Simulation summary

| Compound | Space group | System | Theory | Remark | Calculated electronic band gap [eV] | lab value |
|---|---|---|---|---|---|---|
| OsAl₂ | I4/mmm, no. 139 | (001) in-plane biaxial strain of -0.8% | PBE+SOC | - | 0.33 | - |
| Y2OSeTe | R3m | on the lattice of Bi2OSeTe | r2SCAN+rVV10 | - | 0.99 | - |
| AgFeF₄ | Cmmm, no. 65 | -0.5% uniaxial strain parallel to [100] | PBE+U | - | 1.53 | - |
| spinel zinc indate | Fd-3m, no. 227 | - | HSE06 hybrid DFT | - | 2.93 | - |
| Sn3N4 | P31c | - | AM05 | - | 0.34 | Sn3N4 (Fd-3m): band gap 1.6 eV (powder, soft X-ray absorption and emission spectroscopy) |
| SnSi₅ | P31m, no. 157 | - | PW91 | - | 0.29 | - |
| Cs₂Zn₃N₂Te | P6/mmm, no. 191 | - | HSE06@PBE | - | 1.34 | - |
| Cs₂LiSbCl₆ | P4/mmm, no. 123 | - | HSE06 hybrid DFT | - | 0.61 | - |
| W₂CoPtP₂ | Pmn2₁, no. 31 | - | DFT (PBE) | - | 0.00 | - |
| TiO | P-6m2 | - | DFT (PBEsol) | - | 0.00 | - |
| hafnium zirconate | P-4m2, no. 115 | (001) in-plane biaxial strain of +1% | mBJ+SOC | - | 5.15 | - |
| Ti3SiO8 | C2/m | +1% biaxial strain in the (001) plane | GW (G0W0 from PBE) | - | 2.82 | - |
| GaIn₃N₄ | P-43m, no. 215 | - | PBE+D3(BJ) | - | 0.00 | - |
| Hg₄MgSeTe₄ | R3m, no. 160 | - | PBEsol0 | - | 0.58 | - |
| TlCuZrN₂ | P-4m2, no. 115 | in the TlCuTiN₂ lattice | HSE06 hybrid DFT | - | 0.64 | - |
| In2NAs | P3m1 | - | DFT (PBEsol) | - | 0.00 | - |
| cubic trilithium bismuthide | - | - | DFT (PBE) | - | 0.38 | band gap 0.7 eV (thermal gap) |
| Ge₂SiN₄ | P2₁/m, no. 11 | - | GLLB-SC | - | 4.93 | - |
| Ga₄SeS₃ | P3m1, no. 156 | +1.5% biaxial strain in (0001), no Poisson relaxation | HSE06@PBE | - | 1.90 | - |
| 2H-stannic sulfide | - | - | HSE06@PBE | - | 2.05 | band gap 2.22 eV (single crystal, n-type, grown by chlorine vapor transport) |
| CoPt2Ni9 | Cmmm | - | DFT (PBE) | - | 0.00 | - |
| 4H-carborundum | - | - | r2SCAN meta-GGA | - | 2.61 | band gap 3.26 eV (4H, below 5 K) |
| Ca₂HfSnO₆ | Amm2, no. 38 | - | r2SCAN0 | - | 6.08 | - |
| lead zirconate titanate 50/50 | R3m, no. 160 | - | PBEsol0 | doubtful: the step to a band edge, which was taken from another method's bands, may not hold here | 4.79 | - |